When NbHf₂Te₆ (C2/m, #12) is calculated with MACE-MPA-0 (machine-learned potential) (remark: doubtful: it includes the strain energy of another functional's geometry), the formation energy per atom is -0.70 eV per atom. Measurements on unstrained VTe (P63/mmc) find a volume of 20.61 Å³/atom (diffraction). When VTe (Cmcm, #63) (+1.2% uniaxial strain along [100]) is calculated with PBEsol, the atomic volume is 20.8 A^3/atom. We ran PBEsol on ScTi5N6 (C2/m) and found that its DOS within ~0.4 eV of E_F is 0.376 states/eV per atom. When Hf₂Zr₂C₃N (R3̄m, #166) is calculated with SevenNet-l3i5 (machine-learned potential), the C44 is 144.3 GPa, the ν_VRH is 0.250, the longitudinal acoustic velocity (polycrystalline average) is 6.577 km s⁻¹, the aggregate shear-wave velocity V_S is 3.796 km s⁻¹ and the Debye characteristic temperature from elastic data is 537.8 K. When PbCu2SiTe4 (I222) (on the lattice of BaCu2SiTe4) is calculated with HSE06, the calculated energy band gap is 1.11 eV. We ran SCAN0 on BaNiF6 (R-3m) and found that its calculated lowest direct bandgap is 4.948 eV. We ran TASK on Cu₂ScYO₄ (P3̄m1, #164) (-3.6% biaxial strain in the (0001) plane, other dimensions held) (remark: doubtful) and found that its directionally averaged hole effective mass (harmonic mean) is 1.582 m₀. When pyrochlore V₂Lu₂O₇ (Fd3̄m, #227) (no spin) is calculated with WC (remark: doubtful: it includes the strain energy of another functional's geometry), the relative energy vs. FM start is 183.4 meV per V atom.